First-principles data

| Crystal | Space group | System | Functional | Remark | Result | lab value |
|---|---|---|---|---|---|---|
| CoRuVSi3 | R3m, #160 | under 3 GPa pressure | r2SCAN | - | DOS near EF (about ±0.2 eV) 0.591 states/eV per atom | - |
| SnTlCsF6 | P312, #149 | - | r2SCAN | - | atomic volume 23 A^3/atom | - |
| NaCsBr2 | R-3m, #166 | under 3 GPa pressure | SG4 | without LO-TO splitting | ω_max(Γ) 180 cm-1 | - |
| Ni5Fe3 | P2/m, #10 | - | LDA | - | DOS near EF (about ±0.4 eV) 1.158 states/eV per atom; spin polarization ratio near the Fermi energy -39.42 %; highest spin magnetic moment among all atomic sites 2.595 Bohr magnetons | - |
| RuAsP | Pmn21, #31 | +2% biaxial strain parallel to (001) | r2SCAN | - | calculated lowest direct bandgap 0.968 eV | - |
| Pb2CdMgP4 | I-4, #82 | - | PET-OMat-S+D3(BJ) (machine-learned potential) | - | atomic volume 26 A^3/atom | - |
| AlGaP2 | Pmn21, #31 | - | r2SCAN | - | minimum optical phonon frequency ω_min at the Γ point (imaginary modes negative) 89.32 cm-1; average κL at 300 K 47.21 W/(m·K); κl,avg (300 K, no isotope scattering) 48.31 W/(m·K) | - |
| SbAlPAs | R3m | - | r2SCAN | - | DOS near EF (about ±0.2 eV) 0.388 states/eV per atom | - |
| L12 SnPd3 | - | biaxially strained by +3% in the (110) plane, cell otherwise fixed | PBEsol | without LO-TO splitting | ω_max(Γ) 185 cm-1 | - |
| Ca4TeSeF4 | Cmmm | - | mTASK | - | calculated VBM–CBM gap 4.0 eV | - |
| CaO2 | Immm | at 5 GPa | HSE06 | - | calculated VBM–CBM gap 4.1 eV | - |
| MnPd2Sn | Fm-3m | - | PBEsol | - | DOS near EF (about ±0.2 eV) 0.463 states/eV per atom; average band velocity magnitude at EF 6.384 10⁵ m/s; spin polarization ratio near the Fermi energy -18.63 %; highest spin magnetic moment among all atomic sites 3.945 Bohr magnetons | ordered moment = 4.23 μB (for Mn, magnetic and neutron diffraction study) |
| tantalum(V) oxide (Ta2O5) | Cmmm, #65 | initialized in the P2/m phase | revTPSS | doubtful: it includes the strain energy of another functional's geometry | energy per atom referenced to the Cmmm structure -0.02 meV per atom | - |
| Zn2SeTe | P-4m2, #115 | +1.5% strain applied along the [001] axis | r2SCAN+D3(BJ) | - | atomic volume 25 A^3/atom | - |
| CaHN | Pnma, #62 | - | PBEsol | - | me* 0.68 m_0 | - |
| ZnHgMgSe3 | Pmm2, #25 | - | HSE06 | - | calculated lowest direct bandgap 1.475 eV | - |
| ZnSbSe2S | P-1, #2 | - | r2SCAN+D4 | - | atomic volume 25 A^3/atom | - |
| AlAu2 | I4/mcm, #140 | at the lattice parameters of Au2In | SCAN | doubtful | DOS near EF (about ±0.2 eV) 0.310 states/eV per atom | - |
| Th2NiMgN4 | Pmm2, #25 | strained +4.5% in shear between [001] and [100] | PET-MAD-S 1.6 (machine-learned potential) | - | elastic strain energy 3.426 meV per atom; shear stress 1.601 GPa | - |
| Au2InSb | Pm, #6 | -1.5% strain applied along the [010] axis | PBEsol | - | atomic volume 21 A^3/atom | - |
| LiScC | F-43m | +2% uniaxial strain along [111] | HSE06 | - | calculated VBM–CBM gap 1.7 eV | - |
| nickel disilicide (NiSi2) | Fm-3m, #225 | +2% strain applied along the [110] axis | MACE-MPA-0 (machine-learned potential) | - | atomic volume 14 A^3/atom | unstrained NiSi2 (Fm-3m): volume = 13.17 Å³/atom (diffraction) |
| Hg2Zn2Se2STe | Pm, #6 | - | rVV10+U | - | ΔE_mix vs. Pm Hg4Se2STe and Pm Zn4Se2STe 8.042 meV per atom | - |
| B4N3As | P3m1, #156 | - | PET-MAD-S 1.6 (machine-learned potential) | - | atomic volume 7 A^3/atom | - |